{"formula": "HfSiO4", "sg": "R-3m", "case": "-1.5% biaxial strain in the (0001) plane", "xc": "DFT-PBE", "cell length a [angstrom]": 5.756, "c-axis length [angstrom]": 28.89, "crystallographic density D_x [g cm⁻³]": 3.252, "mean nearest-neighbour (NN) spacing [angstrom]": 1.700, "shortest center-to-vertex distance in the O coordination polyhedron [angstrom]": 1.620, "longest center-to-vertex distance in the O coordination polyhedron [angstrom]": 1.950, "observed": "unstrained HfSiO4 (hafnon, I41/amd): density = 6.97 g/cm³ (calculated from X-ray cell, synthetic)"}
{"formula": "Tl2ZnZrS4", "sg": "C2/m", "case": "+3% biaxial strain in the (001) plane", "xc": "DFT-PBE", "cell length a [angstrom]": 15.48, "lattice constant b [angstrom]": 3.825, "c-axis length [angstrom]": 6.645, "crystallographic density D_x [g cm⁻³]": 5.885, "mean nearest-neighbour (NN) spacing [angstrom]": 2.672, "shortest center-to-vertex distance in the Tl coordination polyhedron [angstrom]": 2.994}
{"formula": "AuTe2Cl", "sg": "Cmcm", "case": "-0.5% uniaxial strain along [100]", "xc": "DFT-PBE", "cell length a [angstrom]": 4.095, "lattice constant b [angstrom]": 12.54, "c-axis length [angstrom]": 8.801, "crystallographic density D_x [g cm⁻³]": 7.165, "mean nearest-neighbour (NN) spacing [angstrom]": 2.845, "shortest center-to-vertex distance in the Cl coordination polyhedron [angstrom]": 3.241, "observed": "AuTe2Cl (Cmcm): a = 4.02, b = 11.867, c = 8.773 Å (diffraction, on the paper's own axes)"}
{"formula": "ordered Ba0.5Sr0.5Zr0.5Ti0.5O3", "sg": "Pmmm", "xc": "DFT-PBE", "cell length a [angstrom]": 4.116, "lattice constant b [angstrom]": 5.771, "c-axis length [angstrom]": 5.775, "crystallographic density D_x [g cm⁻³]": 5.570, "mean nearest-neighbour (NN) spacing [angstrom]": 2.183}
{"formula": "ordered BaHg0.5Zn0.5O2", "sg": "P2", "case": "+3% biaxial strain in the (100) plane", "xc": "DFT-PBE", "cell length a [angstrom]": 7.021, "lattice constant b [angstrom]": 6.218, "c-axis length [angstrom]": 10.79, "crystallographic density D_x [g cm⁻³]": 6.394, "mean nearest-neighbour (NN) spacing [angstrom]": 2.174, "shortest center-to-vertex distance in the Ba coordination polyhedron [angstrom]": 2.622}
{"formula": "EuZnW2O8", "sg": "P2/c", "xc": "PBE+U", "cell length a [angstrom]": 5.049, "lattice constant b [angstrom]": 6.590, "c-axis length [angstrom]": 11.18, "β (conventional cell) [degrees]": 113.5}
{"formula": "Fe4CoPdNi2", "sg": "Amm2", "case": "+1.5% biaxial strain in the (001) plane", "xc": "DFT-PBEsol", "cell length a [angstrom]": 4.198, "lattice constant b [angstrom]": 5.145, "c-axis length [angstrom]": 8.641, "crystallographic density D_x [g cm⁻³]": 9.006, "mean nearest-neighbour (NN) spacing [angstrom]": 2.483, "shortest center-to-vertex distance in the Fe coordination polyhedron [angstrom]": 2.473}
{"formula": "V2CrTa3C6", "sg": "C2/m", "xc": "DFT-PBEsol", "cell length a [angstrom]": 9.905, "lattice constant b [angstrom]": 3.062, "c-axis length [angstrom]": 8.571, "crystallographic density D_x [g cm⁻³]": 10.79, "mean nearest-neighbour (NN) spacing [angstrom]": 2.118, "β (conventional cell) [degrees]": 114.5}
{"formula": "ordered MoSe1.5Te0.5", "sg": "P3m1", "case": "-1.5% uniaxial strain along [0001]", "xc": "PBE+D3(BJ)", "cell length a [angstrom]": 3.335, "c-axis length [angstrom]": 12.77, "crystallographic density D_x [g cm⁻³]": 7.509, "mean nearest-neighbour (NN) spacing [angstrom]": 2.561, "shortest center-to-vertex distance in the Te coordination polyhedron [angstrom]": 2.701, "longest center-to-vertex distance in the Te coordination polyhedron [angstrom]": 2.701}
{"formula": "HfZr2TiO8", "sg": "I-42m", "xc": "DFT-PBEsol", "cell length a [angstrom]": 5.016, "c-axis length [angstrom]": 10.37, "crystallographic density D_x [g cm⁻³]": 6.838, "mean nearest-neighbour (NN) spacing [angstrom]": 1.977, "shortest center-to-vertex distance in the Hf coordination polyhedron [angstrom]": 2.182, "longest center-to-vertex distance in the Hf coordination polyhedron [angstrom]": 2.184}
{"formula": "ordered YSc0.5In0.5N2", "sg": "C2/m", "case": "-1.2% uniaxial strain along [001]", "xc": "DFT-PBEsol", "cell length a [angstrom]": 10.95, "lattice constant b [angstrom]": 3.358, "c-axis length [angstrom]": 5.738, "crystallographic density D_x [g cm⁻³]": 6.288, "mean nearest-neighbour (NN) spacing [angstrom]": 2.311, "shortest center-to-vertex distance in the In coordination polyhedron [angstrom]": 2.367}
{"formula": "Sc5InN6", "sg": "Cmmm", "xc": "DFT (r2SCAN)", "cell length a [angstrom]": 4.537, "lattice constant b [angstrom]": 13.63, "c-axis length [angstrom]": 4.536, "crystallographic density D_x [g cm⁻³]": 5.017, "mean nearest-neighbour (NN) spacing [angstrom]": 2.241, "shortest center-to-vertex distance in the In coordination polyhedron [angstrom]": 2.268}
{"formula": "ordered MoTiSi1.5Ge0.5", "sg": "Pm", "case": "-1% biaxial strain in the (001) plane", "xc": "DFT-PBEsol", "cell length a [angstrom]": 5.057, "lattice constant b [angstrom]": 2.922, "c-axis length [angstrom]": 7.935, "crystallographic density D_x [g cm⁻³]": 6.296, "mean nearest-neighbour (NN) spacing [angstrom]": 2.568, "shortest center-to-vertex distance in the Ge coordination polyhedron [angstrom]": 2.597}
{"formula": "SmNi2SiC", "sg": "Cmcm", "xc": "DFT-PBE", "cell length a [angstrom]": 3.765, "lattice constant b [angstrom]": 10.83, "c-axis length [angstrom]": 6.763}
{"formula": "ordered Y3Sc0.5Al0.5N4", "sg": "P2/m", "case": "+1.5% uniaxial strain along [100]", "xc": "DFT-PBEsol", "cell length a [angstrom]": 5.902, "lattice constant b [angstrom]": 3.326, "c-axis length [angstrom]": 11.00, "crystallographic density D_x [g cm⁻³]": 5.597, "mean nearest-neighbour (NN) spacing [angstrom]": 2.333, "shortest center-to-vertex distance in the Sc coordination polyhedron [angstrom]": 2.269}
{"formula": "ordered Sn0.5Si0.5O2", "sg": "F222", "xc": "DFT-PBE", "cell length a [angstrom]": 5.180, "lattice constant b [angstrom]": 10.17, "c-axis length [angstrom]": 16.21, "crystallographic density D_x [g cm⁻³]": 3.280, "mean nearest-neighbour (NN) spacing [angstrom]": 1.736}